We ran r²SCAN on Mg6WSO12 in R-3 and found that its atomic volume is 10.1 Å3/atom.

We ran MACE-MPA-0 (machine-learned potential) on VSi₄C₄Sn in Imm2, orthorhombic and found that its atomic volume is 12.9 Å3/atom.

When Cr4MoN5 in P-6m2 is calculated with PET-OMat-S (machine-learned potential), the atomic volume is 8.5 Å3/atom.

We ran PBE+D3(BJ) on V₂O₅ in P1̄, triclinic and found that its atomic volume is 13.3 Å3/atom. Experiment gives V2O5 (Pmmn) a volume of 12.91 Å³/atom (diffraction).

We ran PBEsol on CuCo₅O₈ in F4̄3m, cubic and found that its atomic volume is 9.2 Å3/atom.

When MgZn₃S₄ in I4̄2m, tetragonal is calculated with PET-OMAD-S (machine-learned potential), the atomic volume is 20.0 Å3/atom.

We ran revPBE on Sn₂SSe in Fd3̄m, cubic and found that its atomic volume is 27.0 Å3/atom.

We ran LDA on Fe₂HfTiO₆ in R3, rhombohedral (under an applied pressure of 1.5 GPa) and found that its atomic volume is 9.4 Å3/atom.

When VSn₄S₉Se in P3m1, trigonal (-1.2% (0001) biaxial strain) is calculated with PBE+D3(BJ), the atomic volume is 21.4 Å3/atom.

We ran PBEsol on In₂GaScTe₆ in P6̄m2, hexagonal and found that its atomic volume is 32.2 Å3/atom.

We ran PET-OMAD-S (machine-learned potential) on Nb₆InPb in Pm3̄, cubic (-1.5% (001) biaxial strain) and found that its atomic volume is 18.2 Å3/atom.

When AlH₃ in Pnnm, orthorhombic (+2% [100] uniaxial strain) is calculated with SevenNet-0 (machine-learned potential), the atomic volume is 9.9 Å3/atom. In the lab, unstrained AlH3 (Pnnm) shows a volume of 9.52 Å³/atom (293 K, diffraction).

We ran PBEsol on Hg2AsI in R3m (-0.8% biaxial strain in the (0001) plane) and found that its atomic volume is 33.0 Å3/atom.

We ran r²SCAN on CdHgSTe in P3m1 and found that its atomic volume is 30.6 Å3/atom.

When LiCoSnO₄ in Imma, orthorhombic is calculated with PBE+U, the atomic volume is 11.0 Å3/atom.

We ran MACE-MPA-0 (machine-learned potential) on SrTiNi2Bi2 in R3m (-1.6% biaxial strain in the (0001) plane) and found that its atomic volume is 23.0 Å3/atom.

When La2AlGaO6 in R-3 (at 5 GPa) is calculated with PBE, the atomic volume is 11.3 Å3/atom.

We ran PBE+U on Sr₃CoSb₂O₉ in Immm, orthorhombic and found that its atomic volume is 13.3 Å3/atom.

We ran PET-OMat-S (machine-learned potential) on MgCdZn₂Te₄ in Cm, monoclinic (+2.25% (001) biaxial strain) and found that its atomic volume is 33.1 Å3/atom.

When InGa2P2As in Imm2 is calculated with GFN1-xTB (tight binding), the atomic volume is 23.7 Å3/atom.

When MgZnO₂ in C2/m, monoclinic (+2% [010] uniaxial strain) is calculated with MACE-MPA-0 (machine-learned potential), the atomic volume is 10.0 Å3/atom.

We ran SevenNet-l3i5 (machine-learned potential) on V₂InC in P6₃/mmc, hexagonal (-3% (0001) biaxial strain) and found that its atomic volume is 13.0 Å3/atom.

We ran PET-MAD-S 1.6 (machine-learned potential) on beta-TaNO in P2₁/c, monoclinic (+1.5% [100] uniaxial strain) and found that its atomic volume is 10.8 Å3/atom. In experiments on unstrained TaNO (P21/c), the volume is 10.76 Å³/atom (diffraction).

When AsSbSeTe₂ in C2/m, monoclinic is calculated with PBE+D3(BJ), the atomic volume is 27.8 Å3/atom.

We ran PET-MAD-S 1.6 (machine-learned potential) on WMoSi₄ in C2/m, monoclinic and found that its atomic volume is 13.3 Å3/atom.

When Pb₂TiSnO₆ in P4/mmm, tetragonal is calculated with PET-OMAD-S (machine-learned potential), the atomic volume is 12.8 Å3/atom.

We ran PET-OMAD-S (machine-learned potential) on ScGaP₂O₈ in P4̄, tetragonal (+1% (001) biaxial strain) and found that its atomic volume is 17.5 Å3/atom.

We ran PET-MAD-S 1.6+D3(BJ) (machine-learned potential) on Br₂Cl₃F₃ in Cm, monoclinic (-3.6% [010] uniaxial strain) and found that its atomic volume is 20.2 Å3/atom.

We ran r²SCAN on Sr₂HfZrO₆ in Pmm2, orthorhombic (under an applied pressure of 9 GPa) (remark: doubtful) and found that its atomic volume is 13.4 Å3/atom.

When InGaAl₂Sb₄ in P1, triclinic (Cm atomic arrangement with 46% mixed pairs) is calculated with PBE, the atomic volume is 31.6 Å3/atom.

When Sc₄In₂AlN₇ in R3m, rhombohedral (+1.5% [0001] uniaxial strain) is calculated with PET-OMat-S (machine-learned potential), the atomic volume is 11.6 Å3/atom.

We ran PW91 on MoN₂ in P6₃/mmc, hexagonal and found that its atomic volume is 9.5 Å3/atom.